C14H8Cd3N10S6 (P-1): theory against experiment

Volume
- experiment: 15.24 Å³/atom (293 K, diffraction)
- calculated, r²SCAN+rVV10: 14.78 Å³/atom